Simulation summary

YInSTe [R3m]; DFT (r2SCAN); a-axis lattice constant: 4.215 angstrom; c-axis length: 23.94 angstrom; crystallographic density D_x: 4.916 g/cm^3; nearest-neighbor distance averaged over all atoms: 2.938 angstrom
Pb3S2I2 [C2/m]; DFT (PBEsol) (remark: doubtful); mean electronic dielectric constant ε_∞: 9.179; zero-frequency electronic refractive index (directional average): 3.030
alpha-PbO; rVV10; lowest ω_opt(Γ) (< 0 if imaginary): 81.25 cm^-1
Cs2TlCl3 [Immm], -1.5% biaxial strain in the (001) plane; SCAN+rVV10; energy relative to the unstrained structure: 1.844 meV/atom; average in-plane stress (tensile positive): -0.457 GPa
Na3MnH6 [R-3], -3.6% isotropic strain within the (11-20) plane; HSEsol; calculated band gap: 2.3 eV
TaB [Cmcm], +0.8% biaxial strain in the (001) plane; HSEsol; density of states N(E) averaged over approximately E_F ± 0.2 eV: 0.189 states/eV per atom; mean Fermi speed: 7.323 10⁵ m/s; energy relative to the unstrained structure: 2.869 meV/atom; average in-plane stress (tensile positive): 5.154 GPa
LaCoAs [I4_1md]; DFT (r2SCAN) (remark: without LO-TO splitting); top zone-centre optical mode: 249 cm^-1
SbAu3 [Pmmn]; DFT (PBEsol); formation energy from the elements: 0.0 eV/atom
KNa2AsO4 [I-42m]; hybrid DFT (HSE06); m_e*: 0.45 mₑ
InGa3N3As [Cm], +2% biaxial strain in the (010) plane; PET-OMat-S (machine-learned potential) (remark: without LO-TO splitting); top zone-centre optical mode: 551 cm^-1
BeO [F-43m]; GW (G₀W₀@HSE06); calculated E_g^dir: 10.99 eV; vs expt.: BeO (wurtzite, P63mc): band gap 10.6 eV
HfZn3 [Pm-3m]; DFT (r2SCAN); atomic volume: 16 Å³ per atom
K3LuBr6 [C2/m]; rev-vdW-DF2; formation energy from the elements: -2.1 eV/atom
InGaAs2 [Cm], -0.75% isotropic strain within the (001) plane; DFT (PBEsol); atomic volume: 25 Å³ per atom
La2SeO5 [Aem2], at 4 GPa; PET-OMAD-S (machine-learned potential); atomic volume: 16 Å³ per atom
BeCdZn2O4 [R3m]; DFT (r2SCAN) (remark: doubtful); mean electronic dielectric constant ε_∞: 4.649; zero-frequency electronic refractive index (directional average): 2.156
Th2N2Se [P-3m1]; LDA+SOC; atomic volume: 19 Å³ per atom
Sc3In2AgSe8 [R3m]; hybrid DFT (HSE06); calculated band gap: 0.8 eV
AgAlS2 [P4_2/m]; DFT (r2SCAN); atomic volume: 28 Å³ per atom; vs expt.: AgAlS2 (P3m1): volume 18.14 Å³/atom (diffraction)
Nb3W [Pm-3n]; DFT (r2SCAN); crystallographic density D_x: 10.81 g/cm^3; nearest-neighbor distance averaged over all atoms: 2.686 angstrom; a-axis lattice constant: 5.218 angstrom; mean bond length at the W site for 12-fold coordination: 2.917 angstrom; mean bond length at the Nb site for 12-fold coordination: 3.005 angstrom
Ca2Zn2O2SeTe [P3m1]; hybrid DFT (HSE06); calculated E_g^dir: 1.850 eV
Ti4AuCu [P4/mmm], fixed Ti4NiCu cell; HISS; density of states N(E) averaged over approximately E_F ± 0.2 eV: 0.299 states/eV per atom
LaIrBiO6 [P312]; DFT (PBEsol); density of states N(E) averaged over approximately E_F ± 0.2 eV: 0.546 states/eV per atom; DOS spin polarization near E_F: -39.90 %; largest single-site spin moment (m_max): 0.433 μB
CaY2Al9 [R-3m]; DFT (LDA); density of states N(E) averaged over approximately E_F ± 0.4 eV: 0.469 states/eV per atom
BaSrLu2Se6 [Cm]; DFT (PBEsol); atomic volume: 30 Å³ per atom
LaYNi4In2 [P-6m2]; DFT (r2SCAN); density of states N(E) averaged over approximately E_F ± 0.2 eV: 0.575 states/eV per atom
Ga4Sb3P [P-43m]; r²SCAN+rVV10; atomic volume: 26 Å³ per atom
cubic perovskite CsCdCl3, +3% isotropic strain within the (001) plane; DFT (PBEsol); energy relative to the unstrained structure: 9.464 meV/atom; average in-plane stress (tensile positive): 1.806 GPa
Zn2Ge2P2SbAs [P1], under biaxial strain of +2.4% in the (001) plane, other dimensions fixed; hybrid DFT (HSE06) (remark: without LO-TO splitting); top zone-centre optical mode: 354 cm^-1
Cd4TeSe3 [P-43m]; DFT (PBEsol); highest Gamma-point phonon wavenumber of the calculated cell: 177.4 cm^-1; formation energy referenced to the F-43m phases of CdTe and CdSe: 10.59 meV/atom
Cs2RuO2Cl4 [I4/mmm]; DD-RSH-CAM; calculated E_g^dir: 5.319 eV
InAl4N2As3 [I-4m2], fixed GaAl4N2As3 cell; DFT (PBEsol); density of states N(E) averaged over approximately E_F ± 0.2 eV: 0.127 states/eV per atom